First-principles data

With DFT (PBEsol), we obtain for ordered InAl0.5Ga0.5O3 [Cm, #8] (-4.5% biaxial strain in the (100) plane) a V/N of 11.5 Å^3/atom.

Calculations on FePt [R-3m, #166] with DFT (PBEsol) yield a V/N of 13.5 Å^3/atom. Experimentally, FePt (P4/mmm) has a volume of 13.80 Å³/atom (diffraction).